DFT results

| formula | symmetry | case | functional | remark | result | lab value |
|---|---|---|---|---|---|---|
| LiOH | P4/nmm, tetragonal | - | r2SCAN+D4 | - | net magnetization 0.00 μB/atom | - |
| cotunnite-type CaH2 | Pnma, orthorhombic | - | r2SCAN+rVV10 | - | net magnetization 0.00 μB/atom | - |
| Ti3RhN | Cmcm, orthorhombic | - | PBEsol | - | net magnetization 0.00 μB/atom | - |
| ZrZnAl | Imma, orthorhombic | - | r2SCAN | the magnetic order is undecided | net magnetization 0.00 μB/atom | - |
| Pt8Pb | I4/mmm | - | PBE | - | B_0 211 GPa | - |
| monoclinic Cu2GeS3 | - | - | r2SCANh | - | mean atomic volume 18.3 A^3/atom | - |
| Tl2AgSbSe4 | R3m, rhombohedral | - | HSE06 | - | calculated bandgap 0.00 eV | - |
| CsCl-type CeHg | Pm-3m | - | r2SCAN | - | energy of cohesion 2.61 eV per atom | - |
| FeSi-type CrSi | - | - | PBE | - | shear modulus of elasticity 117 GPa; Young modulus 291 GPa | Young's modulus = 269.78 GPa |
| PbGd2Se4 | I-42d, tetragonal | - | r2SCAN | - | net magnetization 0.00 μB/atom | - |
| Co2VO4 | P4_1, tetragonal | - | r2SCAN+U | - | mean atomic volume 10.6 A^3/atom | - |
| Mn2Co3NiSi2 | P4/nmm, tetragonal | - | r2SCAN | - | ΔH_f -0.49 eV per atom | - |
| FePS | P2_1/c, monoclinic | - | r2SCAN | - | D_calc 4.99 g/cm3; signed distance to the hull of all other phases (positive above) -22 meV/atom; energy of cohesion 4.17 eV per atom | density = 4.84 g/cm³ (arsenopyrite type, 298 K, X-ray density) |
| FeVMoO7 | Pm | - | PBE | - | D_calc 1.57 g/cm3; signed distance to the hull of all other phases (positive above) 49 meV/atom; energy of cohesion 5.73 eV per atom | - |
| ordered Sn0.1Ge0.8Si0.1 | Cm, monoclinic | - | r2SCAN | - | D_calc 5.12 g/cm3; signed distance to the hull of all other phases (positive above) 26 meV/atom; energy of cohesion 3.87 eV per atom | - |
| cubic double perovskite Sr2MnWO6 | Fm-3m | - | r2SCAN+U | - | mean atomic volume 13.1 A^3/atom | Sr2MnWO6 (P21/c): volume = 12.92 Å³/atom (diffraction) |
| Ag2Sn2Se3 | Cm, monoclinic | - | PBE | - | mean atomic volume 25.6 A^3/atom | - |
| CdNiF5 | C2/c, monoclinic | - | r2SCAN+U | - | D_calc 4.93 g/cm3 | - |
| Cs2RbYI6 | Fm-3m, cubic | - | HSE06 | - | calculated bandgap 4.39 eV | - |
| Ni5Ga4 | R-3 | no spin | r2SCAN | - | mean atomic volume 11.8 A^3/atom | - |
| Hf2FeNi | Fm-3m, cubic | spin-restricted | r2SCAN | - | ΔH_f -0.22 eV per atom | - |
| UPt3Be2 | P6/mmm | - | PBE | - | ΔH_f -0.67 eV per atom | - |
| Tl3MoCl5 | Cmme, orthorhombic | - | r2SCAN+U+rVV10 | - | net magnetization 0.00 μB/atom | - |
| Ba2PbO | I4/mcm, tetragonal | - | PBE | - | mean atomic volume 35.1 A^3/atom | - |
| CrFeP2 | Pmn2_1, orthorhombic | - | r2SCAN | - | net magnetization 0.79 μB/atom | - |
| Cs2KSb | F-43m, cubic | - | r2SCAN+rVV10 | - | mean atomic volume 43.2 A^3/atom | - |
| SrHg3 | P6_3/mmc, hexagonal | - | PBE | - | ΔH_f -0.43 eV per atom | - |
| La2Nd3Ta5O20 | Cmc2_1, orthorhombic | - | r2SCAN+rVV10 | - | mean atomic volume 13.3 A^3/atom | - |
| TaFeGe | Pnma, orthorhombic | - | r2SCAN | - | D_calc 11.79 g/cm3; signed distance to the hull of all other phases (positive above) -18 meV/atom; energy of cohesion 5.78 eV per atom; DOS at E_F 0.44 per eV per atom | - |
| EuBi(BO3)2 | R-3, rhombohedral | - | PBEsol | - | energy to promote an f electron to empty band states (Hubbard-I limit) 8.6 eV | - |
| ScHfAsTe | R3m | - | r2SCAN | - | net magnetization 0.00 μB/atom | - |
| Sc3Ru3SiAs2 | P-62m | - | r2SCAN | - | net magnetization 0.00 μB/atom | - |